First-principles data

Task: estimate the r2SCAN meta-GGA result for In incorporated on the Au sublattice (InAu) in Ni2AuSn4 in R-3m (1 of 4 replaced).
Answer: cell length a 4.274 angstrom, cell parameter along the c axis 26.62 angstrom, average distance from the dopant site to its 8 nearest neighbors 2.905 angstrom and relative change in volume per atom 1.818 %

Task: estimate the DFT (PBEsol) result for N substituting for O (next to 2 Cu and 2 Mg) in MgCu2O4 in Imma (12.5% N).
Answer: cell length a 5.833 angstrom, unit cell dimension b 5.874 angstrom, cell parameter along the c axis 8.231 angstrom, average distance from the dopant site to its 4 nearest neighbors 2.013 angstrom and relative change in volume per atom 1.175 %

Task: estimate the r2SCAN meta-GGA result for S incorporated on the P sublattice (SP) in Rh4SiP in R-3m (1 of 4 replaced).
Answer: cell length a 3.923 angstrom, cell parameter along the c axis 19.12 angstrom, average distance from the dopant site to its 8 nearest neighbors 2.375 angstrom and relative change in volume per atom 0.033 %

Task: estimate the r2SCAN+D3(BJ) result for W incorporated on the Nb sublattice (WNb) (site 3 of 3) in 4H-NbSe2 in P-6m2 (1 of 12 replaced).
Answer: cell length a 3.448 angstrom, average distance from the dopant site to its 6 nearest neighbors 2.549 angstrom and relative change in volume per atom -0.706 %

Task: estimate the HSE06 hybrid DFT result for Ge incorporated on the In sublattice (Ge_{In}) (site 2 of 2) in InVO4-I (1 of 4 replaced).
Answer: cell length a 10.27 angstrom, unit cell dimension b 9.410 angstrom, cell parameter along the c axis 7.037 angstrom, average distance from the dopant site to its 6 nearest neighbors 2.197 angstrom and relative change in volume per atom -0.224 %

Q: What does r2SCAN meta-GGA give for Sb substituting for Se (next to 3 Ta) in a sheet of TaMoSe4 (1 in 24)?
A: The cell length a is 3.377 angstrom, the unit cell dimension b is 11.80 angstrom, the distance between the outermost atomic planes is 3.752 angstrom, the average distance from the dopant site to its 3 nearest neighbors is 2.898 angstrom and the relative change in area per atom is -0.158 %.

Task: estimate the r2SCAN meta-GGA result for B incorporated on the C sublattice (BC) in Sc8C3Se3O in R-3m (1 of 6 replaced).
Answer: cell length a 6.925 angstrom, cell parameter along the c axis 18.16 angstrom, average distance from the dopant site to its 6 nearest neighbors 2.354 angstrom and relative change in volume per atom 1.224 %

Task: estimate the r2SCAN meta-GGA result for ZnW17N18 in R3m.
Answer: cell length a 8.555 angstrom and cell parameter along the c axis 17.36 angstrom

Task: estimate the r2SCAN+D3(BJ) result for Cu incorporated on the S sublattice (CuS) (site 1 of 3) in ZrS3 in P2_1/m (1 of 24 replaced).
Answer: cell length a 5.032 angstrom, unit cell dimension b 3.635 angstrom, cell parameter along the c axis 9.007 angstrom, average distance from the dopant atom to the nearest neighboring atom 2.247 angstrom and relative change in volume per atom -2.335 %

Task: estimate the r2SCAN meta-GGA result for low-cristobalite AlPO4.
Answer: cell length a 7.096 angstrom, unit cell dimension b 7.108 angstrom and cell parameter along the c axis 6.994 angstrom
In the lab, it shows a = 7.103, b = 7.096, c = 7.011 Å (orthorhombic alpha-cristobalite type, C2221 setting, powder XRD, on the paper's own axes).

Q: What does r2SCAN meta-GGA give for MgZn2Se2Te in Cmc2_1?
A: The cell length a is 4.177 angstrom, the unit cell dimension b is 21.65 angstrom, the cell parameter along the c axis is 6.855 angstrom, the crystal density is 4.721 g/cm^3, the mean nearest-neighbour (NN) spacing is 2.512 angstrom and the average distance from Zn to its 4 nearest neighbors is 2.552 angstrom.

Q: What does r2SCAN meta-GGA give for ordered Cd0.5Zn0.5Te in R3m?
A: The cell length a is 4.470 angstrom and the cell parameter along the c axis is 22.07 angstrom.

Q: What does r2SCAN meta-GGA give for CeO in Fm-3m?
A: The cell length a is 4.968 angstrom.
Experiment gives it a = 5.089 Å (powder).

Task: estimate the r2SCAN meta-GGA result for Mg substituting for Al (next to 4 N) in Al3N2As in P63mc (1 in 24).
Answer: cell length a 3.366 angstrom, cell parameter along the c axis 16.91 angstrom, average distance from the dopant site to its 4 nearest neighbors 2.113 angstrom and relative change in volume per atom 0.074 %

Q: What does HSE06 hybrid DFT give for LaOH in R-3m?
A: The cell length a is 4.027 angstrom, the cell parameter along the c axis is 20.01 angstrom, the crystal density is 5.529 g/cm^3, the mean nearest-neighbour (NN) spacing is 2.452 angstrom and the shortest interatomic distance is 2.401 angstrom.

Q: What does DFT (PBEsol) give for MnAsSe in P21/c?
A: The cell length a is 5.997 angstrom, the unit cell dimension b is 5.952 angstrom, the cell parameter along the c axis is 6.007 angstrom, the crystal density is 7.282 g/cm^3, the mean nearest-neighbour (NN) spacing is 2.345 angstrom and the angle between the a and c axes of the conventional cell is 117.3 °.